Q: What does r2SCAN give for NiAl (C2/m) (-2% biaxial strain in the (010) plane)?
A: The lattice constant a is 10.88 Å, the lattice constant b is 2.758 Å, the lattice constant c is 4.944 Å, the density is 5.957 g/cm³, the mean distance to the nearest neighbour is 2.408 Å and the shortest distance from Ni to its first shell of neighbours is 2.389 Å.
Experiment gives unstrained NiAl (Pm-3m) a density of 5.86 g/cm³.

Task: estimate the PBEsol result for Al2In2Na3K (P-4m2, tetragonal) (+0.5% [110] uniaxial strain).
Answer: lattice constant a 5.145 Å, lattice constant c 7.276 Å, density 3.377 g/cm³, mean distance to the nearest neighbour 3.130 Å, shortest distance from Al to its first shell of neighbours 3.109 Å and longest distance from Al to its first shell of neighbours 3.767 Å

Task: estimate the PBE result for Co3V3Ta6C2 (Imm2, orthorhombic).
Answer: lattice constant a 8.125 Å, lattice constant b 8.152 Å and lattice constant c 11.51 Å

Q: What does PBE give for Hf2SiN4 (I-42d, tetragonal) (-1.2% biaxial strain parallel to (001))?
A: The lattice constant a is 7.172 Å, the lattice constant c is 6.670 Å, the density is 8.539 g/cm³, the mean distance to the nearest neighbour is 1.840 Å, the shortest distance from Si to its first shell of neighbours is 1.749 Å and the longest distance from Si to its first shell of neighbours is 1.749 Å.

Task: estimate the PBE result for TaWMo2Ge4Si4 (Imm2) (at 20 GPa).
Answer: lattice constant a 4.517 Å, lattice constant b 9.037 Å, lattice constant c 7.935 Å, density 9.838 g/cm³, mean distance to the nearest neighbour 2.597 Å and shortest distance from Ge to its first shell of neighbours 2.597 Å

Q: What does PBEsol give for antifluorite SnMg2 (Fm-3m, cubic) (at a pressure of 0.5 GPa)?
A: The lattice constant a is 6.717 Å, the density is 3.668 g/cm³, the mean distance to the nearest neighbour is 2.908 Å, the shortest distance from Sn to its first shell of neighbours is 2.908 Å, the longest distance from Sn to its first shell of neighbours is 2.908 Å and the change in volume is -1.106 %.
Experimentally, SnMg2 (Fm-3m) at ambient pressure has a density of 3.59 g/cm³ (300 K, X-ray). Experimentally, SnMg2 (antifluorite, Fm-3m) at ambient pressure has a = 6.765 Å (298 K).

Q: What does PBEsol give for CoCu3 (Cmmm) (-1.5% biaxial strain in the (001) plane)?
A: The lattice constant a is 4.966 Å, the lattice constant b is 7.076 Å, the lattice constant c is 2.473 Å, the density is 9.536 g/cm³, the mean distance to the nearest neighbour is 2.473 Å and the shortest distance from Cu to its first shell of neighbours is 2.473 Å.

Q: What does PBE give for Cr3Zr6Hf4Ge (P6_3/mmc, hexagonal)?
A: The lattice constant a is 8.719 Å and the lattice constant c is 8.604 Å.

Task: estimate the PBEsol result for Cu2YLaSb4 (P4mm, tetragonal) (+1.2% biaxial strain parallel to (110)).
Answer: lattice constant a 4.304 Å, lattice constant c 10.09 Å, density 7.479 g/cm³, mean distance to the nearest neighbour 2.869 Å, shortest distance from Cu to its first shell of neighbours 2.644 Å and longest distance from Cu to its first shell of neighbours 2.645 Å

Task: estimate the PBEsol result for Ni2Co2RuSi10 (I4mm, tetragonal) (at a pressure of 4 GPa).
Answer: lattice constant a 3.756 Å, lattice constant c 27.27 Å, density 5.329 g/cm³, mean distance to the nearest neighbour 2.294 Å, shortest distance from Si to its first shell of neighbours 2.260 Å and longest distance from Si to its first shell of neighbours 2.686 Å

Task: estimate the PBEsol result for Rb2PdI6 (Fm-3m).
Answer: lattice constant a 11.04 Å, density 5.124 g/cm³ and mean distance to the nearest neighbour 2.952 Å
Measurements on it find a = 11.185 Å (diffraction).

Task: estimate the LDA result for γ-TiH (P4_2/mmc, tetragonal) (at a pressure of 10 GPa).
Answer: lattice constant a 2.810 Å, lattice constant c 4.482 Å, density 4.587 g/cm³, mean distance to the nearest neighbour 1.797 Å, shortest distance from Ti to its first shell of neighbours 1.797 Å and longest distance from Ti to its first shell of neighbours 1.797 Å